DFT results

stephanite (Ag₅SbS₄) by PBE0 -> a-axis lattice constant 7.770 Å, lattice parameter b 12.522 Å, length of lattice vector c 8.988 Å [measured: a = 7.833, b = 12.458, c = 8.527 Å (diffraction, on the paper's own axes)]
YCd₄O(BO₃)₃ (space group Cm) by optB86b-vdW -> cell volume per atom 12.0 Å³ per atom [measured: volume = 11.94 Å³/atom (293 K, diffraction)]
PbCuAsS3 (space group Pmn21) by LDA -> low-frequency dielectric constant 23.4 [measured: static permittivity = 40 (seligmannite, 295 K, at 2 GHz)]
triclinic copper(II) tungstate by r2SCAN+rVV10 (remark: in its own antiferromagnetic order) -> total magnetic moment per atom 0.00 μB/atom
Hf2InC MAX phase (space group P63/mmc) by HSE06 -> Debye temperature 383 K [measured: Debye temperature = 330 K (211 MAX phase, calorimetric)]
ZrAu₂ (space group I4/mmm) by HSE06 -> a-axis lattice constant 3.567 Å, length of lattice vector c 8.800 Å [measured: a = 3.544, c = 8.732 Å (MoSi2 type)]
Ca3Al2Si3O12 (space group Ia-3d) by r2SCAN -> isotropic modulus of elasticity E 271 GPa, effective isotropic Poisson ratio 0.237, elastic stiffness constant C11 327 GPa, elastic stiffness constant C12 93.9 GPa, elastic stiffness constant C13 93.9 GPa, elastic stiffness constant C33 327 GPa [measured: Poisson's ratio = 0.24 (grossular), C11 = 321.7 GPa (grossular, garnet, single crystal, 298 K, 99 mol% grossular), C12 = 92.2 GPa (grossular garnet, single crystal, 300 K)]
1T-vanadium diselenide (space group P3̄m1) by PBE+U -> incompressibility 13 GPa [measured: bulk modulus = 46.5 GPa (1T trigonal, 300 K, high-pressure powder x-ray diffraction)]
Li₂MoO₃(TeO₃) (space group P2₁/c), structure relaxed at the r²SCAN level by QSGW -> computed E_gap 6.03 eV
CaSnO₃ (calcium tin oxide) (space group Pnma) by r2SCAN+D3 -> elastic stiffness constant C33 268 GPa, elastic stiffness constant C44 81.7 GPa, elastic stiffness constant C66 101 GPa
hexagonal magnesium diboride by r2SCANh -> a-axis lattice constant 3.074 Å, length of lattice vector c 3.487 Å [measured: a = 3.086, c = 3.522 Å (hexagonal)]
chalcopyrite lithium indium telluride by PBE -> a-axis lattice constant 6.525 Å, length of lattice vector c 12.806 Å [measured: a = 6.398, c = 12.46 Å]
Na₂Ti₂Sb₂O (space group I4/mmm) by BEEF-vdW (remark: in its own antiferromagnetic order) -> total magnetic moment per atom 0.00 μB/atom
YAu₃ (space group Pmmn) by LAK -> a-axis lattice constant 5.098 Å, lattice parameter b 6.535 Å, length of lattice vector c 5.192 Å
chalcopyrite AgGaS2 (space group I-42d) by optB88-vdW -> incompressibility 63 GPa [measured: bulk modulus = 72.2 GPa (average of published measurements)]
orthorhombic strontium plumbate by HSE06 -> cell volume per atom 14.6 Å³ per atom [measured: volume = 14.54 Å³/atom (diffraction)]
monoclinic NaSbS2 (space group C2/c), on the r2SCAN structure by G0W0@PBE -> computed minimum direct band gap 1.82 eV [measured: NaSbS2 (alloy, Fm-3m): smallest direct gap = 2.0 eV (film, optical absorption)]
ZrMo₂ Laves phase by PBE -> elastic stiffness constant C33 255 GPa, elastic stiffness constant C44 63.9 GPa, elastic stiffness constant C66 63.9 GPa
smithsonite (zinc carbonate) by HSE06 -> elastic stiffness constant C33 157 GPa, elastic stiffness constant C44 41.4 GPa, elastic stiffness constant C66 69.7 GPa
spinel ZnGa2O4 (space group Fd-3m) by PBE -> high-frequency relative permittivity 4.29 [measured: electronic permittivity = 3.78 (single crystal, infrared ellipsometry)]
NaInO₂ (sodium indate) (space group R3̄m) by revTPSS -> enthalpy of formation -1.69 eV/atom
NiWO₄ (nickel(II) tungstate) (space group P2/c), geometry optimized at the r²SCAN+U level by r2SCAN+DMFT on the frontier bands at 600 K, paramagnetic -> computed E_gap 3.00 eV [measured: optical gap = 3.0 eV (from a Tauc plot that assumes an indirect gap, at room temperature, by optical absorption, on a platelet of compacted powder)]
corundum-type titanium sesquioxide by r2SCAN+D4 -> total magnetic moment per atom 0.00 μB/atom
A15 Cr₃Ga (space group Pm3̄n) by r2SCAN+D4 -> a-axis lattice constant 4.834 Å [measured: a = 4.645 Å (Cr3Si type)]